{"compound": "Mn", "space_group": "P63/mmc", "system": "neutral Mn vacancy (site 2 of 2), 36-atom cell", "method": "DFT (r2SCAN)", "electronic DOS in a window of about ±0.4 eV centered on the Fermi energy [states/eV per atom]": 1.302}
{"compound": "(112̄0) Y₂C electride surface", "system": "5.3 Å thick layer", "method": "hybrid DFT (HSE06)", "E_vac − EF [eV]": 2.97, "expt.": "Y2C (R-3m): work function 2.9 eV (polycrystal, photoelectron spectroscopy)"}
{"compound": "orthorhombic AlCo₅MoTa", "space_group": "No. 38", "system": "neutral cobalt vacancy (site 3 of 3), periodic cell with 32 atoms", "method": "hybrid DFT (HSE06)", "electronic DOS in a window of about ±0.4 eV centered on the Fermi energy [states/eV per atom]": 0.436}
{"compound": "tetragonal CuNi₂Mo", "space_group": "No. 123", "method": "DFT (PBEsol)", "minimum optical phonon frequency ω_min at the Γ point (imaginary modes negative) [cm⁻¹]": 147.7}
{"compound": "monoclinic Pb₃SSe₂", "space_group": "No. 11", "system": "neutral selenium vacancy (site 2 of 2), vs. pure elements, 24 atoms/cell", "method": "DFT (r2SCAN)", "formation energy [eV]": 2.58}
{"compound": "Mg2Al3GaTe8", "space_group": "C2", "method": "hybrid DFT (HSE06)", "ρ [g/cm3]": 4.422, "⟨dNN⟩ [Å]": 2.655, "unit-cell parameter a [Å]": 8.806, "cell length b [Å]": 11.82, "unit-cell edge length c [Å]": 8.807, "β (conventional cell) [degrees]": 90.01}
{"compound": "tetragonal Sc₄BBi₂", "space_group": "No. 139", "system": "substitutional silicon impurity at the bismuth site, on 1 of 10 sublattice sites", "method": "hybrid DFT (HSE06)", "electronic DOS in a window of about ±0.4 eV centered on the Fermi energy [states/eV per atom]": 0.462}
{"compound": "monoclinic PtIr₂Ge₄", "space_group": "No. 12", "method": "DFT (r2SCAN)", "shortest interatomic contact [Å]": 2.376}
{"compound": "cubic BiZnTi₆", "space_group": "No. 200", "system": "substitutional magnesium impurity at the bismuth site, on 1 of 4 sublattice sites", "method": "HSE03", "remark": "doubtful: the average over energy may be far from the value at the Fermi level itself, and can even change the other way", "electronic DOS in a window of about ±0.4 eV centered on the Fermi energy [states/eV per atom]": 1.103}
{"compound": "rhombohedral Pd₅Mg", "space_group": "No. 155", "system": "substitutional gold impurity at the palladium site (next to 2 Mg and 10 Pd), on 1 of 20 sublattice sites", "method": "hybrid DFT (HSE06)", "electronic DOS in a window of about ±0.4 eV centered on the Fermi energy [states/eV per atom]": 0.706}
{"compound": "(001) orthorhombic SnIrY surface", "space_group": "No. 62", "system": "15.9 Å thick layer", "method": "DFT (r2SCAN)", "E_vac − EF [eV]": 3.33}
{"compound": "orthorhombic ZnBeSe₂", "space_group": "No. 33", "system": "substitutional bismuth impurity at the selenium site (site 1 of 2), on 1 of 16 sublattice sites", "method": "evGW0@r2SCAN", "calculated maximum gap around the Fermi energy [eV]": 1.940, "calculated electronic gap between occupied and empty levels [eV]": 0.992}
{"compound": "triclinic Ir₄SbAs₃Te₄", "space_group": "No. 1", "method": "MACE-MPA-0 (machine-learned potential)", "B0 [GPa]": 129}
{"compound": "(110) Heusler SnPd₂Sc surface", "space_group": "No. 225", "system": "11.5 Å thick layer", "method": "hybrid DFT (HSE06)", "E_vac − EF [eV]": 3.96}
{"compound": "Ta2NbW3Mo6", "space_group": "Immm", "method": "DFT (r2SCAN)", "electronic DOS in a window of about ±0.4 eV centered on the Fermi energy [states/eV per atom]": 0.457}
{"compound": "L12 Ni₃Pt", "system": "substitutional antimony impurity at the platinum site, on 1 of 8 sublattice sites", "method": "DFT (PBEsol)", "electronic DOS in a window of about ±0.4 eV centered on the Fermi energy [states/eV per atom]": 1.537, "spin polarization around the Fermi energy [%]": -43.74, "total spin moment ms of the cell [μB]": 15.22, "largest single-site spin moment (m_max) [μB]": 0.629}
{"compound": "Ti5In6", "space_group": "Immm", "system": "neutral Ti vacancy (site 2 of 3), 33-atom cell, Ti-rich", "method": "DFT (r2SCAN)", "formation energy [eV]": -0.62}
{"compound": "rhombohedral W₂Ba₃O₉", "space_group": "No. 167", "system": "substitutional aluminum impurity at the tungsten site, on 1 of 4 sublattice sites", "method": "r2SCAN+rVV10", "total spin moment ms of the cell [μB]": 3, "largest single-site spin moment (m_max) [μB]": 0.663}
{"compound": "(100) tetragonal RhZrMg₂ surface", "space_group": "No. 139", "system": "8.6 Å thick layer", "method": "hybrid DFT (HSE06)", "remark": "doubtful: it includes the strain energy of another functional's geometry", "surface energy per unit area [J m⁻²]": 1.29}
{"compound": "(112̄0) rhombohedral InScSe₂ surface", "space_group": "No. 160", "system": "7.6 Å thick layer", "method": "HISS+SOC", "valence band maximum below the vacuum level [eV]": 5.21}
{"compound": "PbO", "space_group": "P212121", "system": "(010) surface, 8.2 Å film", "method": "DFT (PBEsol)", "E_vac − E_CBM [eV]": 2.44}
{"compound": "alpha-Ge₃N₄", "system": "substitutional boron impurity at the germanium site (site 2 of 2), on 1 of 12 sublattice sites", "method": "hybrid DFT (HSE06)", "remark": "doubtful: a hybrid seldom loses a moment, so this one has probably kept a false state from its start", "calculated maximum gap around the Fermi energy [eV]": 3.079, "calculated electronic gap between occupied and empty levels [eV]": 0.000, "total spin moment ms of the cell [μB]": 0.000, "largest single-site spin moment (m_max) [μB]": 0.216}
{"compound": "(001) tetragonal PuTe₂ surface", "space_group": "No. 129", "system": "8.7 Å thick layer", "method": "hybrid DFT (HSE06)", "E_vac − EF [eV]": 4.42}
{"compound": "monoclinic Al₄NiRu₄Ge", "space_group": "No. 8", "method": "r2SCAN+rVV10", "remark": "doubtful: it includes the strain energy of another functional's geometry", "enthalpy of formation [eV atom⁻¹]": -0.68}
{"compound": "(110) orthorhombic MoW₂Nb₂ surface", "space_group": "No. 42", "system": "7.8 Å thick layer", "method": "AM05", "calculated E_gap [eV]": 0.00}
{"compound": "(101̄0) rhombohedral KFrI₂ surface", "space_group": "No. 166", "system": "12.0 Å thick layer", "method": "hybrid DFT (HSE06)", "surface energy per unit area [J m⁻²]": 0.20}
{"compound": "rhombohedral LuLiC₂O₆", "space_group": "No. 148", "system": "substitutional yttrium impurity at the lutetium site, on 1 of 4 sublattice sites", "method": "MVS", "calculated maximum gap around the Fermi energy [eV]": 5.524, "calculated electronic gap between occupied and empty levels [eV]": 5.524}
{"compound": "MnFeGe", "space_group": "Pmmn", "system": "(010) surface, 3.8 Å film", "method": "PBEsol+DMFT", "largest paramagnetic-state d-shell local moment at long times [μB]": 3.803, "max. instantaneous d moment [μB]": 3.904}
{"compound": "trigonal Sn₃TiS₈", "space_group": "No. 156", "method": "DD-r2SCANH", "calculated maximum gap around the Fermi energy [eV]": 1.559, "calculated electronic gap between occupied and empty levels [eV]": 1.559}
{"compound": "orthorhombic MoTaSe₄", "space_group": "No. 51", "system": "2D form, 3-layer", "method": "rVV10", "electronic DOS in a window of about ±0.2 eV centered on the Fermi energy [states/eV per atom]": 0.615}
{"compound": "cubic Al₄Sb₃P", "space_group": "No. 215", "system": "neutral aluminum vacancy, periodic cell with 32 atoms", "method": "TM", "remark": "doubtful: the moment doesn't fit the electron count, so bands are partly filled on this k-mesh", "total spin moment ms of the cell [μB]": 0.630, "largest single-site spin moment (m_max) [μB]": 0.059}
{"compound": "(101̄0) hexagonal CuZr₆As₂ surface", "space_group": "No. 189", "system": "19.2 Å thick layer", "method": "optPBE-vdW", "calculated E_gap [eV]": 0.00}